DFT results

When antiperovskite Mn3AlN is calculated with optB88-vdW (remark: doubtful: it includes the strain energy of another functional's geometry), the energy of formation is -0.45 eV/atom.
As measured, MgO (Fm-3m) has a formation enthalpy of -601.7 kJ/mol (298 K, coarse-crystalline). We ran DFT (r2SCAN) on h-magnesia (space group P63/mmc) (remark: doubtful: it includes the strain energy of another functional's geometry) and found that its energy of formation is -2.98 eV/atom.
When Pb3GeSn2 (space group P3m1) is calculated with PET-MAD-S 1.6 (machine-learned potential), the energy of formation is 0.16 eV/atom.
We ran DFT (PBE) on scandium niobate (space group I-4m2) (remark: doubtful: it includes the strain energy of another functional's geometry) and found that its energy of formation is -3.08 eV/atom.
When InAlSb2 (space group P-4m2) is calculated with DFT (PBE), the energy of formation is -0.14 eV/atom.
We ran revPBE on Sr3GeSe4 (space group Pm-3m) and found that its energy of formation is -1.48 eV/atom.
We ran DFT-LDA on SnHf3Se2Te6 (space group P3m1) (remark: doubtful: it includes the strain energy of another functional's geometry) and found that its energy of formation is -0.55 eV/atom.
We ran MACE-MPA-0 (machine-learned potential) on Li5ZrNAs2 (space group P4/mmm) and found that its energy of formation is -0.76 eV/atom.
Experiment gives NiPt (P4/mmm) a formation enthalpy of -19 kJ/mol (298 K, calorimetry). When NiPt (space group R-3m) is calculated with DFT (r2SCAN) (remark: doubtful: it includes the strain energy of another functional's geometry), the energy of formation is -0.09 eV/atom.
When Sc2CH2 (space group I-4m2) is calculated with DFT (PBEsol), the energy of formation is -0.24 eV/atom.
We ran MACE-MPA-0 (machine-learned potential) on PbAl2HfO6 (space group R32) and found that its energy of formation is -2.69 eV/atom.
When Rb2CsScF6 (space group I4/m) is calculated with DFT (r2SCAN), the energy of formation is -3.53 eV/atom.
When ZrAl5C6 (space group C2/m) is calculated with MACE-MPA-0 (machine-learned potential), the energy of formation is 0.29 eV/atom.
When Zn4P2S (space group P4/mmm) is calculated with DFT (PBEsol), the energy of formation is 0.00 eV/atom.
We ran DFT (PBE) on In2PSb (space group R3m) and found that its energy of formation is -0.12 eV/atom.
We ran DFT (PBE) on In2Ga2P3As (space group Pmm2) (remark: doubtful: it includes the strain energy of another functional's geometry) and found that its energy of formation is -0.29 eV/atom.
We ran DFT (PBE) on a 2D form of TaWS4 and found that its energy of formation is -0.94 eV/atom.
Experiment gives TiNi3 (P63/mmc) a formation enthalpy of -138.8 kJ/mol (298 K). When γ′-TiNi3 is calculated with AM05, the energy of formation is -0.49 eV/atom.
In the lab, WSnO4 (phase not stated) shows a formation enthalpy of -1163 kJ/mol (298 K). When α-WSnO4 is calculated with DFT (PBEsol), the energy of formation is -1.96 eV/atom.
When Sr2HfSnO6 (space group P4/mcc) is calculated with DFT (PBEsol), the energy of formation is -2.93 eV/atom.
When Mn3IrC (space group P-4m2) is calculated with DFT (PBE), the energy of formation is -0.11 eV/atom.
When a 2D form of HfTiS2Se2 is calculated with DFT (PBEsol), the energy of formation is -1.32 eV/atom.
We ran r2SCAN+rVV10 on Y2SnSiO7 (space group Cm) and found that its energy of formation is -3.12 eV/atom.
When PZT 50/50 (space group Pmm2) is calculated with DFT (PBEsol), the energy of formation is -2.47 eV/atom.